Calculations on α-Bi2SeO5 (-4.5% equibiaxial strain in (100)) with PET-OMat-S+D3(BJ) (machine-learned potential) yield an atomic volume of 15.3 Å³/atom. Experiment gives unstrained Bi2SeO5 (Aem2) a volume of 15.91 Å³/atom (293 K, diffraction).
Calculations on α-quartz SiO2 in P3221 (-1.5% uniaxial strain along [1-100]) with non-SCC DFTB (tight binding) yield an atomic volume of 12.1 Å³/atom. In experiments on unstrained SiO2 (P3221), the volume is 12.57 Å³/atom (diffraction).
With SevenNet-l3i5 (machine-learned potential), we obtain for lanthanum zirconium oxide (La2Zr2O7) in #36 an atomic volume of 15.3 Å³/atom. Experimentally, La2Zr2O7 (Fd-3m) has a volume of 14.26 Å³/atom (diffraction).
With DFT (PBEsol), we obtain for Cu2 S4 Sn1 Tl2 in #72 (+1.2% equibiaxial strain in (100)) an atomic volume of 22.1 Å³/atom. Experiment gives unstrained Cu2 S4 Sn1 Tl2 (Ibam) a volume of 22.58 Å³/atom (175 K, diffraction).
Calculations on Mg4N in Pm-3m with DFT (PBE) yield an atomic volume of 17.2 Å³/atom.
With DFT (PBEsol), we obtain for S1 Te1 Zn2 in #115 (-3% equibiaxial strain in (001)) an atomic volume of 22.7 Å³/atom.
Calculations on Ge1 Mg2 O6 Si1 in #146 with DFT (PBE) yield an atomic volume of 9.6 Å³/atom.
Calculations on ScTiN2 in P4/mmm (P4/mmm order with 67% unlike pairs) with DFT (PBE) yield an atomic volume of 10.4 Å³/atom.
Calculations on palladium (Pd) with rSCAN yield an atomic volume of 14.9 Å³/atom. Experimentally, it has a volume of 14.75 Å³/atom (diffraction).
Calculations on TaReS2Te2 in P3m1 (+0.75% biaxial strain in the (0001) plane) with PBE+D3(BJ) yield an atomic volume of 21.0 Å³/atom.
Calculations on As2 In3 Sb1 in #156 with PET-MAD-S 1.6 (machine-learned potential) yield an atomic volume of 30.5 Å³/atom.
Calculations on Ga2 In1 N3 in #146 with PET-MAD-S 1.6 (machine-learned potential) yield an atomic volume of 12.7 Å³/atom.
With RPBE, we obtain for Hf1 Mo1 N2 in #187 an atomic volume of 11.1 Å³/atom.
Calculations on Mg1 S2 in #166 (initial space group R-3m) with r2SCAN meta-GGA yield an atomic volume of 20.5 Å³/atom.
With DFT (PBEsol), we obtain for hexagonal gallium monophosphide an atomic volume of 20.6 Å³/atom. As measured, GaP (F-43m) has a volume of 20.24 Å³/atom (diffraction).
Calculations on Co3 Ge1 Ni1 Si1 in #156 with SevenNet-0 (machine-learned potential) yield an atomic volume of 11.1 Å³/atom.